Task: estimate the GGA-PBEsol result for ordered Mg0.4Cd0.2Zn0.4Te in No. 119.
Answer: average electron effective mass 0.11 m₀

Task: estimate the GGA-PBEsol result for Fr2LuAgBr6 in No. 225.
Answer: atomic volume 33.7 Å3/atom

Task: estimate the r²SCAN result for AlSiCN in No. 156 (+2.4% biaxial strain in the (0001) plane, other dimensions held).
Answer: average nearest-neighbor distance ⟨d_NN⟩ 1.869 Å, minimum first-shell distance around C 1.909 Å and longest C bond length in the first coordination shell 2.023 Å

Q: What does r²SCAN give for Sr3Ti2SnO9 in No. 164 (-2.4% uniaxial strain along [11-20])?
A: The strain-induced change in total energy is 6.353 meV atom⁻¹ and the uniaxial stress σ (positive in tension) is -6.874 GPa.

Task: estimate the PET-MAD-S 1.6 (machine-learned potential) result for Sr3GeN3 in R-3.
Answer: atomic volume 18.9 Å3/atom

Q: What does HSE give for Pb3Sc4O9 in No. 148 (on the lattice of Ba3Sc4O9) (remark: without LO-TO splitting)?
A: The highest-frequency Γ mode without LO–TO splitting is 708 cm-1.

Q: What does r²SCAN+D3(BJ) give for La3YO8 in No. 8?
A: The calculated E_g^dir is 4.146 eV.

Task: estimate the GGA-PBEsol result for YCr2Ga2C in P4/mmm.
Answer: C13 84.35 GPa, C33 243.2 GPa, C44 101.8 GPa, maximum site-projected spin moment 0.258 Bohr magnetons, VRH Poisson's ratio 0.229 and polycrystalline P-wave velocity 6.625 km/s

Q: What does r²SCAN+D3(BJ) give for AlTe in No. 160 (at 2 GPa)?
A: The relative volume change is -6.579 %.

Q: What does r²SCAN give for Sc3Pd2Mg in P4/mmm?
A: The density is 5.276 g/cm^3, the average nearest-neighbor distance ⟨d_NN⟩ is 2.888 Å, the a-axis lattice constant is 3.389 Å, the c-axis length is 10.19 Å and the average of the 14 shortest interatomic distances from the Mg site is 3.239 Å.

Q: What does r²SCAN give for KVF2Cl2 in P4/mmm?
A: The near-Fermi-level density of states (DOS, window half-width ≈ 0.2 eV) is 0.355 states/eV per atom, the spin polarization near the Fermi level is 100 % and the maximum site-projected spin moment is 1.628 Bohr magnetons.

Task: estimate the rVV10 result for ordered NbSe1.5Te0.5 in No. 187 (remark: without LO-TO splitting).
Answer: highest-frequency Γ mode without LO–TO splitting 272 cm-1

Q: What does DFT-LDA give for delafossite LaCuO2 in No. 166 (+3% uniaxial strain along [11-20]) (remark: without LO-TO splitting)?
A: The highest-frequency Γ mode without LO–TO splitting is 674 cm-1.
Measurements on unstrained LaCuO2 (3-layer polytype, R-3m) find a highest zone-centre phonon of 652 cm⁻¹ (powder, Raman).

Task: estimate the HSE result for SrSnH6 in No. 225.
Answer: lowest zone-center optical phonon frequency (negative if imaginary) -136.6 cm-1

Task: estimate the HSE result for ZrVNiSi3 in No. 38.
Answer: ΔH_f -0.51 eV atom⁻¹

Q: What does r²SCAN give for Sc2CS in No. 160 (+1% biaxial strain in the (0001) plane) (remark: without LO-TO splitting)?
A: The highest-frequency Γ mode without LO–TO splitting is 537 cm-1.